With GGA-PBEsol, we obtain for cubic BiNa$_3$ a volume of 27.5 Å³ per atom.
Calculations on Zr$_3$GeO$_8$ (P2/m) with SevenNet-l3i5 (machine-learned potential) yield a volume of 12.4 Å³ per atom. Experiment gives Zr3GeO8 (I-42m) a volume of 10.91 Å³/atom (diffraction).